rocksalt MgO, +2% biaxial strain parallel to (001) / GGA-PBE / effective mass of electrons: 0.33 m0
In2GaAlO6 (space group R3) / HSE06@PBE / calculated minimum vertical band gap: 3.933 eV
Sr2TiSnO6 (space group P4/mmm) / MS2 / calculated band gap: 3.27 eV
InGaNAs (space group R3m), +1.2% biaxial strain in the (0001) plane / GGA-PBE / strain along the (0001) plane normal: -0.960 %
ordered Ge0.1Si0.9 (space group R3m), -3% biaxial strain parallel to (0001) / SevenNet-0 (machine-learned potential) / total energy per atom referenced to zero strain: 21.16 meV atom⁻¹ / ⟨σ_∥⟩ (tension positive): -5.396 GPa
ordered Ta0.375Nb0.625N (space group P3m1), -1.5% biaxial strain parallel to (0001) / r²SCAN / cell volume per atom: 10.6 Å^3/atom
HfTiO4 (space group Pmmn) / r²SCAN / formation energy per atom: -3.44 eV/atom; vs experiment: HfTiO4 (orthorhombic alpha-PbO2 type, disordered, Pbcn): formation enthalpy = -2034 kJ/mol, or -3.513 eV/atom (powder, 298 K, oxide-melt solution calorimetry with tabulated oxide enthalpies)
Sb (space group Im-3m) / PET-MAD-S 1.6 (machine-learned potential) / cell volume per atom: 26.8 Å^3/atom; vs experiment: Sb (R-3m): volume = 30.14 Å³/atom (diffraction)
chalcopyrite ZnSnAs2 (space group I-42d), P = 3 GPa / PET-OMat-S (machine-learned potential) / cell volume per atom: 25.0 Å^3/atom; vs experiment: ZnSnAs2 (I-42d) at ambient pressure: volume = 25.04 Å³/atom (diffraction)
CdI2-type SnSe2, sheared by +1.8% between the [1-100] and [0001] axes / r2SCAN+D3(BJ) (remark: doubtful) / harmonic mean of the directional hole effective masses: 0.948 m0
fluorite-type MgF2 / GGA-PBEsol (remark: without LO-TO splitting) / maximum zone-center phonon frequency (no LO-TO splitting): 392 cm⁻¹; vs experiment: MgF2 (P42/mnm): highest zone-centre phonon = 515 cm⁻¹ (polarized Raman scattering at room temperature)
hexagonal La2O3 (space group P-3m1), sheared by +2.25% between the [1-100] and [11-20] axes / GGA-PBE / calculated minimum vertical band gap: 3.963 eV; vs experiment: La2O3 (C-form, Ia-3): optical gap = 5.6 eV (film, onset of strong absorption, UV absorption edge)
GdGaO3 (space group R3c) / SevenNet-l3i5 (machine-learned potential) / bulk elastic modulus: 130 GPa
In2PbHfO4 (space group P-3m1) / MACE-MPA-0 (machine-learned potential) / elastic modulus C44: 2.49 GPa
Ni2TeCS2 (space group P2_1), +1% biaxial strain parallel to (001) / GGA-PBE / unit-cell parameter a: 5.403 angstrom / unit-cell parameter b: 6.000 angstrom / lattice parameter c: 5.965 angstrom / ρ_calc: 5.532 g/cc / average nearest-neighbour interatomic distance: 2.031 angstrom / longest C–neighbour distance in the first coordination sphere: 2.100 angstrom
MoCo (space group P-6m2), in the MoRu lattice / PW91 / magnetic moment per atom: 0.34 μ_B/atom